First-principles data

We ran DFT-r2SCAN on Ba₃Ru₂O₇ in No. 139 and found that its net magnetic moment μ is 0.4 Bohr magnetons per atom.
When RbPb₂I₅ in No. 140 (pressure: 4 GPa) is calculated with DFT-PBEsol, the relative change in volume ΔV/V_0 is -14.40 %.
When Sc₂Ge₂Te₅ in No. 164 (-2.25% isotropic strain within the (0001) plane) is calculated with DFT-HSE06, the calculated E_g (direct) is 1.051 eV.
We ran PET-OMat-S (machine-learned potential) on LiVNbO4 in P4322 (remark: not the ground state) and found that its atomic volume is 12 A^3/atom.
We ran DFT-PBEsol on LaIr2Si2 in P4/nmm (+2% uniaxial strain along [001], other dimensions held) and found that its strain energy is 5.304 meV per atom and its uniaxial stress (tension positive) is 5.005 GPa.
When antifluorite Mg₂Pb (uniaxially strained by +3% along [001]) is calculated with DFT-PBEsol (remark: without LO-TO splitting), the highest Γ-point phonon frequency is 206 cm⁻¹.
When RuPb₂TaO₆ in No. 225 (-3% biaxial strain parallel to (111), zero out-of-plane strain) is calculated with PET-OMat-S (machine-learned potential), the strain energy is 30.82 meV per atom and the avg. in-plane stress (+ = tension) is -13.50 GPa.
When CoMnAs₂ in No. 31 (pressure: 16 GPa) is calculated with DFT-PBE, the atomic volume is 13 A^3/atom.
We ran DFT-PBE on K₂MgSiO₄ in No. 216 and found that its atomic volume is 17 A^3/atom.
We ran DFT-PBEsol on CoAl7 in Pmmm and found that its atomic volume is 15 A^3/atom.
We ran DFT (LDA) on ZrTiO₄ in No. 65 and found that its calculated E_g (direct) is 2.238 eV. In the lab, ZrTiO4 (alloy, Pbcn) shows a band gap of 3.65 eV (diffuse reflectance at room temperature).
When AlB₂As₃ in No. 156 (+1.6% isotropic strain within the (0001) plane) is calculated with rVV10, the a is 3.464 angstrom, the c is 21.18 angstrom, the ρ_calc is 4.126 g/cm3, the mean nearest-neighbour distance is 2.235 angstrom, the minimum first-shell distance around Al is 2.545 angstrom and the longest Al–X distance (X = first-shell neighbor) is 2.694 angstrom.
When Tl₂CdSnTe₄ in No. 121 (uniaxially strained by +0.75% along [110]) is calculated with MS2, the harmonic mean of the directional hole effective masses is 0.447 m_0.
We ran DFT-PBE on Ge₅C₃ in No. 215 (+2% strain along [001], no Poisson relaxation) and found that its strain energy is 3.519 meV per atom and its uniaxial stress (tension positive) is 4.279 GPa.
We ran DFT-HSE06 on GeBi₂Se₂Te₂ in No. 25 (remark: doubtful: the step to a band edge, which was taken from another method's bands, may not hold here) and found that its calculated band-gap energy is 0.5 eV.
When CoCuAl5 in Cm (-1% biaxial strain in the (010) plane) is calculated with EAM (force field), the strain energy is 1.508 meV per atom and the avg. in-plane stress (+ = tension) is -1.599 GPa.